First-principles data

At the DFT-PBEsol level, ordered Sr$_{0.25}$Ca$_{0.75}$Te$_{0.75}$S$_{0.25}$ (#38) shows a one-third of the trace of the high-frequency dielectric tensor of 6.434 and a directionally averaged long-wavelength refractive index of 2.537.
According to r2SCAN+D3(BJ), MgZnCdSeTe2 (C2) has a one-third of the trace of the high-frequency dielectric tensor of 6.391 and a directionally averaged long-wavelength refractive index of 2.528.
According to N12, LiCd2GaTe4 (I-42m) (remark: doubtful) has a one-third of the trace of the high-frequency dielectric tensor of 7.850 and a directionally averaged long-wavelength refractive index of 2.802.
According to r2SCAN+D3(BJ)-ATM, Y2LuAlO6 (R-3) has a one-third of the trace of the high-frequency dielectric tensor of 3.986, a directionally averaged long-wavelength refractive index of 1.997 and an optical anisotropy Δn (n$_e$ − n$_o$) of -0.133.
At the DFT-r2SCAN level, RaBaSe$_2$ (#59) (superlattice period 2 + 2) shows a one-third of the trace of the high-frequency dielectric tensor of 4.678 and a directionally averaged long-wavelength refractive index of 2.163.
According to r2SCAN+D3(BJ), BeSiP$_2$ (#122) has a one-third of the trace of the high-frequency dielectric tensor of 8.680 and a directionally averaged long-wavelength refractive index of 2.946.
According to DFT-r2SCAN, ordered Al$_{0.5}$Sc$_{0.5}$N (#12) (+3% (100) biaxial strain, out-of-plane dimension fixed) has a one-third of the trace of the high-frequency dielectric tensor of 7.276 and a directionally averaged long-wavelength refractive index of 2.697.
At the DFT-r2SCAN level, ordered In$_{0.25}$Ga$_{0.5}$Al$_{0.25}$As$_{0.25}$P$_{0.75}$ (#8) shows a one-third of the trace of the high-frequency dielectric tensor of 9.329 and a directionally averaged long-wavelength refractive index of 3.054.
At the GAM level, CsRb3O4 (C2) shows a one-third of the trace of the high-frequency dielectric tensor of 2.888 and a directionally averaged long-wavelength refractive index of 1.699.
According to DFT-PBEsol, ordered Na$_{0.25}$Li$_{0.75}$HSe (#5) has a one-third of the trace of the high-frequency dielectric tensor of 3.560 and a directionally averaged long-wavelength refractive index of 1.887.
At the DFT-PBEsol level, Cd$_2$BeSTe$_2$ (#119) (remark: doubtful) shows a one-third of the trace of the high-frequency dielectric tensor of 7.880 and a directionally averaged long-wavelength refractive index of 2.807.
At the DFT-PBEsol level, GaRhF6 (R-3) (on the lattice of InRhF6) (remark: doubtful) shows a one-third of the trace of the high-frequency dielectric tensor of 3.536 and a directionally averaged long-wavelength refractive index of 1.881.
According to DFT-PBEsol, ZnPb$_2$O$_3$ (#71) (remark: doubtful) has a one-third of the trace of the high-frequency dielectric tensor of 10.39 and a directionally averaged long-wavelength refractive index of 3.223.
According to DFT-r2SCAN, PbIn$_2$CaI$_6$ (#146) has a one-third of the trace of the high-frequency dielectric tensor of 4.739 and a directionally averaged long-wavelength refractive index of 2.177.
At the DFT-r2SCAN level, ordered Mg$_{0.75}$Zn$_{0.25}$S$_{0.5}$Se$_{0.25}$Te$_{0.25}$ (#6) shows a one-third of the trace of the high-frequency dielectric tensor of 4.709 and a directionally averaged long-wavelength refractive index of 2.170.
At the DFT-r2SCAN level, BeS (#216) (in the BeSe lattice) shows a one-third of the trace of the high-frequency dielectric tensor of 4.739, a directionally averaged long-wavelength refractive index of 2.177 and an optical anisotropy Δn (n$_e$ − n$_o$) of 0.000.
At the r2SCAN+D3(BJ) level, Zn$_3$Mg$_3$S$_5$Se (#156) shows a one-third of the trace of the high-frequency dielectric tensor of 4.663, a directionally averaged long-wavelength refractive index of 2.159 and an optical anisotropy Δn (n$_e$ − n$_o$) of -0.041.
At the AM05 level, Hf2SnTiO8 (Cmm2) shows a one-third of the trace of the high-frequency dielectric tensor of 5.249 and a directionally averaged long-wavelength refractive index of 2.291.
At the DFT-PBEsol level, BaSrHfPtO6 (Cm) shows a one-third of the trace of the high-frequency dielectric tensor of 5.737 and a directionally averaged long-wavelength refractive index of 2.395.
At the DFT-r2SCAN level, AuAlSe2 (I-42d) (remark: doubtful) shows a one-third of the trace of the high-frequency dielectric tensor of 8.403 and a directionally averaged long-wavelength refractive index of 2.899.
At the r2SCAN+D3(BJ) level, Hf3N4 (Fd-3m) shows a one-third of the trace of the high-frequency dielectric tensor of 8.017, a directionally averaged long-wavelength refractive index of 2.831 and an optical anisotropy Δn (n$_e$ − n$_o$) of 0.000.
According to r2SCAN+D4, AlZn$_2$AgS$_4$ (#121) has a one-third of the trace of the high-frequency dielectric tensor of 5.418, a directionally averaged long-wavelength refractive index of 2.328 and an optical anisotropy Δn (n$_e$ − n$_o$) of -0.032.
At the DFT-r2SCAN level, CaPb4S5 (I4/m) shows a one-third of the trace of the high-frequency dielectric tensor of 10.81 and a directionally averaged long-wavelength refractive index of 3.288.
At the DFT-r2SCAN level, CdRbF$_2$Cl (#99) shows a one-third of the trace of the high-frequency dielectric tensor of 2.393, a directionally averaged long-wavelength refractive index of 1.547 and an optical anisotropy Δn (n$_e$ − n$_o$) of 0.042.
According to DFT-PBEsol, SnCaLi$_2$Te$_2$Se$_2$ (#42) (remark: doubtful) has a one-third of the trace of the high-frequency dielectric tensor of 9.075 and a directionally averaged long-wavelength refractive index of 3.012.
According to DFT-PBEsol, Mg$_6$Te$_5$S (#6) has a one-third of the trace of the high-frequency dielectric tensor of 5.484 and a directionally averaged long-wavelength refractive index of 2.342.
According to DFT-PBEsol, TeSeO6 (R-3) (remark: doubtful) has a one-third of the trace of the high-frequency dielectric tensor of 6.475 and a directionally averaged long-wavelength refractive index of 2.545.
According to DFT-PBEsol, monoclinic K2TiF4Cl2 (C2/m) has a one-third of the trace of the high-frequency dielectric tensor of 2.640 and a directionally averaged long-wavelength refractive index of 1.625.
According to r2SCAN+D3(BJ), TiGeN$_2$O (#9) has a one-third of the trace of the high-frequency dielectric tensor of 4.584 and a directionally averaged long-wavelength refractive index of 2.141.
According to BLYP, PbRbSbCl$_6$ (#149) (external pressure of 0.5 GPa) has a one-third of the trace of the high-frequency dielectric tensor of 3.296, a directionally averaged long-wavelength refractive index of 1.815 and an optical anisotropy Δn (n$_e$ − n$_o$) of -0.180.
At the r2SCAN+D4 level, ordered In$_{0.5}$Al$_{0.5}$P (#160) (biaxial ε$_∥$ = +2%, (11$\bar{2}$0) plane) shows a one-third of the trace of the high-frequency dielectric tensor of 8.467 and a directionally averaged long-wavelength refractive index of 2.910. In the lab, In0.5Al0.5P (alloy, F-43m) shows a refractive index of 2.9251 (film, at 1735.21 nm, spectroscopic ellipsometry at 1.735 µm).
At the DFT-PBEsol level, HgSr$_2$O$_3$ (#139) (remark: doubtful) shows a one-third of the trace of the high-frequency dielectric tensor of 6.704 and a directionally averaged long-wavelength refractive index of 2.589.